First-principles data

Q: What does LDA give for Mg-doped rutile TiO<sub>2</sub> with 1 Mg replacing Ti and 1 O vacancy per 8 formula units (lowest-energy config. found, (110) film strained to match RuO<sub>2</sub>, s.g. P1, ideal rutile axes a ≤ b) (remark: not checked against measurements; for one orientation of the dopants)?
A: The unit-cell dimension a is 4.469 angstrom, the unit-cell edge length b is 4.473 angstrom, the length of lattice vector c is 3.078 angstrom, the formula unit volume V<sub>fu</sub> is 30.73 Å³ and the greatest deviation of any interaxial angle from 90° is 2.5 degrees.

Task: estimate the r²SCAN result for LiRh<sub>2</sub>Si<sub>2</sub> (P4/mbm, #127).
Answer: unit cell dimension a 6.989 angstrom and length of lattice vector c 2.738 angstrom
In the lab, it shows a = 6.981, c = 2.746 Å (X-ray diffraction).

Task: estimate the GGA-PBEsol result for layered hexagonal phase of Al<sub>0.83</sub>Sc<sub>0.17</sub>N with a lanthanum cation fraction of 8.33%, constrained to stay flat (σ = 0, single SQS configuration, Al<sub>36</sub>Sc<sub>8</sub>La<sub>4</sub>N<sub>48</sub>) (remark: not checked against measurements).
Answer: a-axis length 3.460 angstrom and unit-cell dimension along the c axis 4.327 angstrom

Task: estimate the r²SCAN result for magnesium and zirconium co-doped zinc blende AlN, 8.33 at.% Mg and 8.33 at.% Zr on the cation sublattice (σ = 0, single SQS configuration, Al<sub>40</sub>Mg<sub>4</sub>Zr<sub>4</sub>N<sub>48</sub>) (remark: not checked against measurements).
Answer: a-axis length 4.449 angstrom

Task: estimate the r²SCAN result for Ba-doped polar orthorhombic Hf<sub>0.5</sub>Zr<sub>0.5</sub>O<sub>2</sub> (Pca2₁) with Ba on 3.12% of cation sites and charge-compensating vacancies on 1.56% of O sites ((001)-oriented film at +1% biaxial strain, single Zr<sub>16</sub>Hf<sub>15</sub>BaO<sub>63</sub> special quasirandom structure) (remark: not checked against measurements).
Answer: a-axis length 5.341 angstrom, cell parameter b 5.105 angstrom and unit-cell dimension along the c axis 5.078 angstrom

Task: estimate the GGA-PBEsol result for wurtzite beryllium monoxide.
Answer: unit cell dimension a 2.694 angstrom and length of lattice vector c 4.376 angstrom
In experiments on it, a = 2.698 Å.

Task: estimate the r²SCAN result for a rocksalt (RS) Al<sub>0.67</sub>Sc<sub>0.33</sub>N supercell with substitutional doping of 2.08 Ca per 100 cations and 2.08 O per 100 anions (σ = 0, single SQS configuration, Al<sub>31</sub>Sc<sub>16</sub>CaN<sub>47</sub>O) (remark: not checked against measurements).
Answer: a-axis length 4.238 angstrom

Q: What does GGA-PBEsol give for ZrO<sub>2</sub>:(Y,Nb) in the polar Pca2₁ phase, on 6.25% and 6.25% of cation sites respectively ((001)-oriented film at -2% biaxial strain, single Zr<sub>28</sub>Y<sub>2</sub>Nb<sub>2</sub>O<sub>64</sub> special quasirandom structure) (remark: not checked against measurements)?
A: The a-axis length is 5.156 angstrom, the cell parameter b is 4.957 angstrom and the unit-cell dimension along the c axis is 5.151 angstrom.

Task: estimate the HSE result for wurtzite-structure GaN containing 2.08 at.% lithium and 4.17 at.% hafnium relative to total cations (σ = 0, single SQS configuration, Ga<sub>45</sub>Hf<sub>2</sub>LiN<sub>48</sub>) (remark: not checked against measurements).
Answer: a-axis length 3.204 angstrom and unit-cell dimension along the c axis 5.187 angstrom

Task: estimate the GGA-PBEsol result for B1 MgO with 4 substitutional Be on the Mg sublattice per 16-formula-unit supercell (single quasirandom P1 structure, (001) thin film at a biaxial misfit strain of +1%, pseudocubic lattice parameters a ≤ b) (remark: not checked against measurements).
Answer: unit-cell dimension a 4.205 angstrom, unit-cell edge length b 4.210 angstrom, length of lattice vector c 4.167 angstrom, formula unit volume V<sub>fu</sub> 18.42 Å³ and greatest deviation of any interaxial angle from 90° 1.5 degrees

Q: What does r2SCAN+rVV10 give for GaN in the zinc blende structure with zinc occupying 8.33% of the cation sites and oxygen 8.33% of the anion sites (σ = 0, single SQS configuration, Ga<sub>44</sub>Zn<sub>4</sub>N<sub>44</sub>O<sub>4</sub>) (remark: not checked against measurements)?
A: The a-axis length is 4.495 angstrom.

Task: estimate the HSE result for wurtzite-structure GaN containing 16.7 at.% zinc and 16.7 at.% hafnium relative to total cations (σ = 0, single SQS configuration, Ga<sub>32</sub>Zn<sub>8</sub>Hf<sub>8</sub>N<sub>48</sub>) (remark: not checked against measurements).
Answer: a-axis length 3.271 angstrom and unit-cell dimension along the c axis 5.222 angstrom

Task: estimate the r2SCAN+rVV10 result for layered hexagonal (held flat) AlN with Y on 41.7% of the cation sites (stress-free, one quasi-random Al28Y20N48 cell) (remark: not checked against measurements).
Answer: a-axis length 3.588 angstrom and unit-cell dimension along the c axis 4.617 angstrom

Q: What does LDA give for Hf<sub>0.5</sub>Zr<sub>0.5</sub>O<sub>2</sub>:(Y,Ta) in the polar Pca2₁ phase, on 6.25% and 6.25% of cation sites respectively ((001)-oriented film at 0% biaxial strain, single Hf<sub>14</sub>Zr<sub>14</sub>Y<sub>2</sub>Ta<sub>2</sub>O<sub>64</sub> special quasirandom structure) (remark: not checked against measurements)?
A: The a-axis length is 5.202 angstrom, the cell parameter b is 5.007 angstrom and the unit-cell dimension along the c axis is 5.024 angstrom.

Q: What does GGA-PBEsol give for rutile TiO2 with 2 Ga for Ti and 1 O vacancy in 16 formula units (lowest arrangement found, stress-free, space group Cm, the ideal rutile cell's axes a ≤ b) (remark: not checked against measurements)?
A: The unit-cell dimension a is 4.595 angstrom, the unit-cell edge length b is 4.595 angstrom, the length of lattice vector c is 2.949 angstrom, the formula unit volume V<sub>fu</sub> is 31.13 Å³ and the greatest deviation of any interaxial angle from 90° is 1.0 degrees.

Q: What does r2SCAN+rVV10 give for Ca-doped polar orthorhombic Hf<sub>0.5</sub>Zr<sub>0.5</sub>O<sub>2</sub> (Pca2₁) with Ca on 6.25% of cation sites and charge-compensating vacancies on 3.12% of O sites ((111)-oriented film at -2% biaxial strain, single Hf<sub>15</sub>Zr<sub>15</sub>Ca<sub>2</sub>O<sub>62</sub> special quasirandom structure) (remark: not checked against measurements)?
A: The a-axis length is 5.211 angstrom, the cell parameter b is 5.012 angstrom and the unit-cell dimension along the c axis is 5.078 angstrom.

Task: estimate the GGA-PBEsol result for BePd<sub>2</sub> (I4/mmm, #139).
Answer: unit cell dimension a 2.7384 angstrom and length of lattice vector c 9.7072 angstrom
Experimentally, it has a = 2.75, c = 9.715 Å (295 K, powder X-ray diffraction).

Task: estimate the GGA-PBEsol result for wurtzite-structure AlN containing 12.5 at.% lithium and 12.5 at.% tantalum relative to total cations (σ = 0, single SQS configuration, Al<sub>36</sub>Li<sub>6</sub>Ta<sub>6</sub>N<sub>48</sub>) (remark: not checked against measurements).
Answer: a-axis length 3.215 angstrom and unit-cell dimension along the c axis 4.849 angstrom

Task: estimate the LDA result for layered hexagonal (held flat) ZnO with In on 4.17% of the cation sites and compensating vacancies on 2.08% of the cation sites (stress-free, one quasi-random Zn45In2O48 cell) (remark: not checked against measurements).
Answer: a-axis length 3.386 angstrom and unit-cell dimension along the c axis 4.430 angstrom

Q: What does r²SCAN give for Al<sub>4</sub>CoLa (Pmma, #51) (axes b < c < a)?
A: The unit cell dimension a is 7.661 angstrom, the cell parameter along the b axis is 4.038 angstrom and the length of lattice vector c is 7.019 angstrom.
When it is measured, a = 7.701, b = 4.082, c = 7.023 Å (diffraction, on the paper's own axes).

Q: What does r2SCAN+rVV10 give for Sc-doped rutile TiO<sub>2</sub> with 2 Sc replacing Ti and 1 O vacancy per 8 formula units (lowest-energy configuration found, (001) film under -2% biaxial strain, space group Imm2, ideal rutile axes with a ≤ b) (remark: not checked against measurements)?
A: The unit-cell dimension a is 4.547 angstrom, the unit-cell edge length b is 4.547 angstrom, the length of lattice vector c is 3.100 angstrom, the formula unit volume V<sub>fu</sub> is 31.99 Å³ and the greatest deviation of any interaxial angle from 90° is 3.5 degrees.

Task: estimate the r²SCAN result for layered hexagonal phase of Al<sub>0.75</sub>Sc<sub>0.25</sub>N with a gallium cation fraction of 8.33%, constrained to stay flat (lattice-matched in plane to wurtzite (0001), biaxially strained by -3%, one SQS supercell (Al<sub>32</sub>Sc<sub>12</sub>Ga<sub>4</sub>N<sub>48</sub>)) (remark: not checked against measurements).
Answer: a-axis length 3.130 angstrom and unit-cell dimension along the c axis 4.782 angstrom

Task: estimate the LDA result for perovskite SrTiO3 with 1 Ba for Sr in 4 formula units ((110) film at 0% biaxial strain, space group Pm, pseudocubic axes a ≤ b) (remark: not checked against measurements; for one orientation of the dopants; its symmetry isn't settled).
Answer: unit-cell dimension a 3.880 angstrom, unit-cell edge length b 3.880 angstrom, length of lattice vector c 3.879 angstrom, formula unit volume V<sub>fu</sub> 58.40 Å³ and average inter-octahedral bond angle at the shared anions 176.7 degrees

Task: estimate the GGA-PBEsol result for In-doped polar orthorhombic HfO<sub>2</sub> (Pca2₁) with In on 6.25% of cation sites and charge-compensating vacancies on 1.56% of O sites ((001)-oriented film at -2% biaxial strain, single Hf<sub>30</sub>In<sub>2</sub>O<sub>63</sub> special quasirandom structure) (remark: not checked against measurements).
Answer: a-axis length 5.126 angstrom, cell parameter b 4.927 angstrom and unit-cell dimension along the c axis 5.131 angstrom

Q: What does GGA-PBEsol give for L12 Rh<sub>3</sub>Zr (Pm-3m, #221)?
A: The unit cell dimension a is 3.905 angstrom.
Experiment gives Rh3Zr (Pm-3m) a = 3.887 Å (Cu3Au-type, rhodium-rich end of homogeneity range).

Task: estimate the HSE result for cation–anion codoped Pca2₁ HfO<sub>2</sub> (Sc on 3.12% of cation sites, F on 1.56% of anion sites) (σ = 0, single SQS configuration, Hf<sub>31</sub>ScO<sub>63</sub>F) (remark: not checked against measurements).
Answer: a-axis length 5.244 angstrom, cell parameter b 5.034 angstrom and unit-cell dimension along the c axis 5.064 angstrom

Task: estimate the GGA-PBEsol result for perovskite LaScO3 ((001) film at +3% biaxial strain, space group P21/m, pseudocubic axes a ≤ b) (remark: not checked against measurements).
Answer: unit-cell dimension a 4.148 angstrom, unit-cell edge length b 4.148 angstrom, length of lattice vector c 3.944 angstrom, formula unit volume V<sub>fu</sub> 67.83 Å³, average inter-octahedral bond angle at the shared anions 147.3 degrees and greatest deviation of any interaxial angle from 90° 1.5 degrees

Q: What does LDA give for magnesium and niobium co-doped zinc blende GaN, 4.17 at.% Mg and 2.08 at.% Nb on the cation sublattice (σ = 0, single SQS configuration, Ga<sub>45</sub>Mg<sub>2</sub>NbN<sub>48</sub>) (remark: not checked against measurements)?
A: The a-axis length is 4.473 angstrom.

Q: What does GGA-PBEsol give for rutile-type TiO<sub>2</sub> incorporating 1 Mg on the Ti sublattice and 1 Mg in the interstices per 8 formula units (most stable of the configurations tested, unstressed P1 structure, axes as in ideal rutile with a ≤ b) (remark: not checked against measurements)?
A: The unit-cell dimension a is 4.967 angstrom, the unit-cell edge length b is 5.073 angstrom, the length of lattice vector c is 2.871 angstrom, the formula unit volume V<sub>fu</sub> is 35.74 Å³ and the greatest deviation of any interaxial angle from 90° is 8.8 degrees.

Task: estimate the r2SCAN+rVV10 result for rock salt Al0.67Sc0.33N with P on 8.33% of the anion sites (σ = 0, single SQS configuration, Al<sub>32</sub>Sc<sub>16</sub>P<sub>4</sub>N<sub>44</sub>) (remark: not checked against measurements).
Answer: a-axis length 4.318 angstrom

Task: estimate the GGA-PBEsol result for Ca-doped polar orthorhombic HfO<sub>2</sub> (Pca2₁) with Ca on 6.25% of cation sites and charge-compensating vacancies on 3.12% of O sites ((111)-oriented film at -2% biaxial strain, single Hf<sub>30</sub>Ca<sub>2</sub>O<sub>62</sub> special quasirandom structure) (remark: not checked against measurements).
Answer: a-axis length 5.193 angstrom, cell parameter b 4.987 angstrom and unit-cell dimension along the c axis 5.057 angstrom

Q: What does r2SCAN+rVV10 give for Ti-site co-substituted SrTiO<sub>3</sub> perovskite (1 In + 1 Ta, 8-f.u. cell) (stress-free P1 cell, most stable ordering found, pseudocubic frame with a ≤ b ≤ c) (remark: not checked against measurements; functionals give different space groups)?
A: The unit-cell dimension a is 3.938 angstrom, the unit-cell edge length b is 3.939 angstrom, the length of lattice vector c is 3.947 angstrom, the formula unit volume V<sub>fu</sub> is 61.21 Å³, the average inter-octahedral bond angle at the shared anions is 167.3 degrees and the greatest deviation of any interaxial angle from 90° is 0.2 degrees.